DFT results

Compound & Space group & Theory & Volume [Å³/atom] & experiment \\
\hline
tetragonal SZn & P4$_2$/mnm & r2SCAN & 20.6 & SZn (8-layer polytype, P63mc): volume = 19.71 Å³/atom (diffraction) \\
La2Sn2O7 & Fd-3m & r2SCAN+rVV10 & 13.9 & - \\